crystal	space group	case	lab value	theory	remark	result
ordered Cd<sub>0.25</sub>Hg<sub>0.75</sub>Se	I-42m	As atom occupying a Se lattice site, 1-in-16 replacement	-	PBEsol	doubtful	net spin moment of the cell 0.485 μB; largest spin moment on one atom 0.096 μB
Ag<sub>3</sub>Al<sub>5</sub>	P-4m2	Zn atom occupying an Ag lattice site (next to 4 Ag and 8 Al), 1-in-12 replacement	-	r²SCAN	-	substitution energy 0.09 eV
La2Bi2O4TeSe	Pm	-	-	SevenNet-0 (machine-learned potential)	-	shear modulus (Hill average) 16.35 GPa; Young's modulus (Hill average) 44.85 GPa; highest zone-centre vibration of the computed cell 394.8 cm⁻¹; energy of mixing from LaBiO2Se and LaBiO2Te in the P21/m structure 10.18 meV/atom; Poisson's ratio (Hill average) 0.371; longitudinal speed of sound in a polycrystal 3.327 km/s
Ni4Zn3Ga	Pmma	-	-	PBEsol	-	density of states within about 0.4 eV of the Fermi level 0.415 states/eV per atom
Zr<sub>8</sub>CN<sub>2</sub>	C2/m	(001) surface, d<sub>slab</sub> = 9.7 Å	-	HSE06	doubtful: it includes the strain energy of another functional's geometry	surface energy 1.65 J/m2
TeAsCl	P3m1	-	-	MS0	-	mean electron effective mass 0.22 m_e
RaGa<sub>2</sub>Br<sub>6</sub>	R3	2D sheet, 1L	-	rVV10	-	ionization energy 6.88 eV
LaRuIn<sub>4</sub>	-	slab model of the (001) surface, about 15 Å thick, orientation given in the ordered crystal's axes, with tin in place of the outermost indium	-	vdW-DF-cx	-	work function 3.42 eV
Mg<sub>2</sub>Cd<sub>3</sub>STe<sub>4</sub>	R3m	-	-	PET-MAD-S 1.6 (machine-learned potential)	without LO-TO splitting	highest zone-center phonon frequency 306 cm-1
Pb2SeTe	P4/nmm	-	PbSe0.5Te0.5 (alloy, Fm-3m): band gap = 0.3 eV (300 K, optical gap)	HSE12	-	theoretical band gap 0.96 eV
TiNiSi4	C2/m	neutral Ti-on-Ni antisite, 36-atom cell, from the pure elements	-	MACE-MPA-0 (machine-learned potential)	-	formation energy 1.71 eV
tungsten	Im-3m	substitutional La impurity, 1-in-32 replacement	-	BEEF-vdW	-	density of states within about 0.4 eV of the Fermi level 0.491 states/eV per atom
SrIrBN	P4/nmm	-	-	PBEsol	-	lowest optical phonon at the zone centre (negative if imaginary) 92.16 cm⁻¹
PuSb	Fm-3m	(001) surface, 15.3 Å film	-	PBEsol	-	density of states within about 0.2 eV of the Fermi level 4.818 states/eV per atom; spin polarisation near the Fermi level 97.45 %; largest spin moment on one atom 4.906 μB
BaAu<sub>5</sub>	P6/mmm	(10-10) surface, d<sub>slab</sub> = 16.0 Å	-	rev-vdW-DF2	-	work function 4.75 eV
Zr<sub>3</sub>AlC<sub>2</sub> MAX phase	P6<sub>3</sub>/mmc	Pd atom occupying an Al lattice site, 1-in-6 replacement	-	OFR2	doubtful: it includes the strain energy of another functional's geometry	substitution energy 0.12 eV
LaYAsSb	R3m	-	-	r²SCAN	-	density of states within about 0.2 eV of the Fermi level 0.096 states/eV per atom
Ti<sub>3</sub>Zn<sub>2</sub>O	-	slab model of the (001) surface, about 8 Å thick, orientation given in the ordered crystal's axes, with hafnium in place of the outermost titanium	-	PBEsol	-	mean distance to the nearest neighbour 2.179 Å; height between the outermost atoms 7.902 Å; distance from a replaced site to the nearest atom of the rest of the film 1.981 Å
V<sub>3</sub>P	Pm-3n	Se atom occupying a P lattice site, 1-in-8 replacement	-	LDA	doubtful: it includes the strain energy of another functional's geometry	substitution energy 1.35 eV
CsRbAg2ZrTe4	P2	neutral Ag vacancy (site 2 of 2), 36-atom cell, from the pure elements	-	LDA	doubtful: it includes the strain energy of another functional's geometry	formation energy 1.31 eV
BaAgF<sub>6</sub>	R-3m	(11-20) surface, d<sub>slab</sub> = 3.8 Å	-	r²SCAN	-	mean distance to the nearest neighbour 2.075 Å; distance between the film's outermost nuclei 2.631 Å; shortest distance between two atoms 1.933 Å
VSiSb	P4/nmm	neutral Si-on-Sb antisite, 24-atom cell	-	PBEsol	-	density of states within about 0.4 eV of the Fermi level 0.338 states/eV per atom
Y<sub>3</sub>Pd<sub>12</sub>Ag	P4/mmm	neutral vacant Y site (site 2 of 2), 32-atom simulation cell	-	PBEsol	-	density of states within about 0.4 eV of the Fermi level 0.811 states/eV per atom
WPt2Cu	P4/mmm	neutral O interstitial, 32-atom cell	-	PBEsol	-	density of states within about 0.4 eV of the Fermi level 0.524 states/eV per atom